Computed values

[r²SCAN] WMoS2Te2, ultrathin sheet (remark: doubtful): E_vac − E_VBM = 5.92 eV
[GGA-PBEsol] RbGdS2 [#166]: length of lattice vector a = 4.065 Å, lattice parameter c = 22.66 Å, calculated density = 4.715 g/cm^3, nearest-neighbor distance averaged over all atoms = 2.899 Å, minimum distance between any two atoms = 2.768 Å; vs experiment: a = 4.11, c = 22.9 Å (293 K, diffraction)